We ran MACE-MPA-0 (machine-learned potential) on Li₃Ga₂ (R-3m) and found that its volume is 15.1 Å3/atom. Experiment gives it a volume of 15.30 Å³/atom (diffraction).
We ran PBEsol on MgPdZn (Imma) (constrained to the MgNiZn lattice) and found that its electronic density of states near the Fermi level (within about 0.2 eV) is 0.321 states/eV per atom.
We ran PBE on BaCaTi2O6 (P4/mmm) and found that its lattice parameter a is 3.952 Å, its unit-cell edge length c is 7.889 Å, its D_calc is 4.974 g/cm^3, its mean nearest-neighbour distance is 2.117 Å, its minimum first-shell distance around Ti is 1.906 Å and its distance from titanium to the furthest atom in its first coordination sphere is 2.039 Å.
When ScPt₂In₃ (R3m) is calculated with PBE, the D_calc is 9.592 g/cm^3, the mean nearest-neighbour distance is 2.771 Å, the lattice parameter a is 4.576 Å, the unit-cell edge length c is 22.32 Å and the ⟨d⟩ from the Sc site to its 4 NNs is 2.789 Å.
We ran revPBE on FePtNi₂ (Cmmm) and found that its electronic density of states near the Fermi level (within about 0.2 eV) is 1.001 states/eV per atom, its mean magnitude of the group velocity on the Fermi surface is 2.885 10⁵ m/s, its spin polarisation near the Fermi level is -61.28 % and its maximum local spin moment is 2.962 μ_B.
We ran LAK on Ti₃C₂Ta (P6₃/mmc) (remark: doubtful: it includes the strain energy of another functional's geometry) and found that its E_f is -0.63 eV atom⁻¹.
When ordered Hf₀.₅Ti₂.₅CN (C2) is calculated with GFN1-xTB (tight binding) (remark: without LO-TO splitting), the highest optical phonon frequency at Γ is 524 cm-1.
We ran PBEsol on Cr₃AlB₄ (Pmmm) (+1.5% [010] uniaxial strain) and found that its volume is 8.6 Å3/atom. In the lab, unstrained Cr3AlB4 (Pmmm) shows a volume of 8.83 Å³/atom (diffraction).
We ran r2SCAN+rVV10 on Ni2Cu3Al3 (C2/m) (+3% biaxial strain in the (010) plane, other dimensions held) and found that its electronic density of states near the Fermi level (within about 0.2 eV) is 0.341 states/eV per atom.
We ran PET-MAD-S 1.6 (machine-learned potential) on TiSiN (I-4m2) (remark: without LO-TO splitting) and found that its highest optical phonon frequency at Γ is 658 cm-1.
We ran PBE+D2 on orthorhombic SiS₂ (Ibam) ((001) in-plane biaxial strain of +2.4%) and found that its conduction-band effective mass is 0.93 mₑ.
When NaBiS₂ (R-3m) is calculated with PBEsol (remark: doubtful), the harmonic average of the effective mass of holes over crystal directions is 0.806 mₑ.
We ran AM05 on CuCd (Pm-3m) and found that its electronic density of states near the Fermi level (within about 0.2 eV) is 0.259 states/eV per atom.
We ran PBE+D3(BJ) on Mo2S3Se (P3m1) (+3% biaxial strain in the (0001) plane) (remark: doubtful: the gap is so narrow that the bands may be inverted) and found that its harmonic average of the effective mass of holes over crystal directions is 0.637 mₑ.
We ran PBE+D3(BJ) on Li₄BaN₂ (I4₁/amd) ((110) in-plane biaxial strain of -0.5%) and found that its strain-induced change in total energy is 0.219 meV atom⁻¹ and its half-trace of the in-plane stress tensor (compression negative) is -0.482 GPa.
We ran MS2 on Ga₂AlAsSb₂ (Imm2) (biaxially strained by -3% in the (001) plane, cell otherwise fixed) and found that its strain-induced change in total energy is 24.03 meV atom⁻¹ and its half-trace of the in-plane stress tensor (compression negative) is -5.160 GPa.
When Cd2SSe (P3m1) (on the lattice of Hg2SSe) is calculated with PBE, the shear modulus (VRH average) is 16.33 GPa, the VRH-averaged elastic modulus E is 43.34 GPa, the C11 is 64.70 GPa, the C12 is 32.79 GPa and the C13 is 26.74 GPa.
We ran PBE on NbCrCN (P3m1) (biaxially strained by +3% in the (11-20) plane, cell otherwise fixed) and found that its electronic density of states near the Fermi level (within about 0.2 eV) is 0.209 states/eV per atom, its strain-induced change in total energy is 39.59 meV atom⁻¹ and its half-trace of the in-plane stress tensor (compression negative) is 20.52 GPa.
We ran LDA on MgPbSSe (R3m) and found that its conduction-band effective mass is 0.27 mₑ.
When LiBaF3 (Pm-3m) (+4.5% shear strain between [110] and [001]) is calculated with HSE06@PBE, the theoretical bandgap is 8.78 eV. Experimentally, unstrained LiBaF3 (Pm-3m) has an optical gap of 10.08 eV (single crystal, VUV absorption edge).
When BaGeO3 (Amm2) is calculated with PBE (remark: without LO-TO splitting), the highest optical phonon frequency at Γ is 680 cm-1.
When Ta₄Nb₂N₃ (Cm) is calculated with PET-OMat-S (machine-learned potential) (remark: without LO-TO splitting), the highest optical phonon frequency at Γ is 613 cm-1.
We ran r2SCAN+D3(BJ) on ordered GaTe₀.₂₅Se₀.₇₅ (P2/m) ((001) in-plane biaxial strain of +3%) and found that its strain-induced change in total energy is 15.39 meV atom⁻¹ and its half-trace of the in-plane stress tensor (compression negative) is 3.067 GPa.
We ran r2SCAN+D3(BJ) on InBNAs (P-6m2) and found that its conduction-band effective mass is 0.23 mₑ.